Computed values

[r2SCAN+SOC] HfSeH2 [Pmn21], -2% uniaxial strain along [100]: average volume per atom = 11.8 A^3/atom
[r2SCAN] MgAu2SnSe3Te [Cm, no. 8]: average volume per atom = 28.4 A^3/atom
[vdW-DF3-opt1] Sr2Y2AgAuSe2Te4 [Amm2]: average volume per atom = 27.6 A^3/atom
[MACE-MPA-0 (machine-learned potential)] cesium cadmium sulfide Cs2CdS2 [Ibam, no. 72], -1.6% (010) biaxial strain: average volume per atom = 35.4 A^3/atom
[PET-OMat-S+D3(BJ) (machine-learned potential)] Zr2Sn2PtS10 [P-3m1], at 1.5 GPa: average volume per atom = 20.5 A^3/atom
[r2SCAN+rVV10] lanthanum yttrium oxide LaYO4 [P1, no. 1], +3% (010) biaxial strain: average volume per atom = 14.5 A^3/atom
[OFR2] Ti2Si3C5 [P3m1, no. 156]: average volume per atom = 11.5 A^3/atom
[LDA] Ca3NSb [P63/mmc, no. 194]: average volume per atom = 22.7 A^3/atom; vs measured: Ca3NSb (Pm-3m): volume 22.87 Å³/atom (diffraction)
[MS-B86bl] V3Li [Cmmm]: average volume per atom = 14.1 A^3/atom
[PBEsol] zirconium molybdenum silicide ZrMoSi2 [Pmc21, no. 26]: average volume per atom = 15.5 A^3/atom
[SevenNet-l3i5 (machine-learned potential)] orthorhombic platinum silicide: average volume per atom = 15.4 A^3/atom; vs measured: volume 14.79 Å³/atom (diffraction)
[LAK] ZrTiSi4 [Amm2]: average volume per atom = 15.7 A^3/atom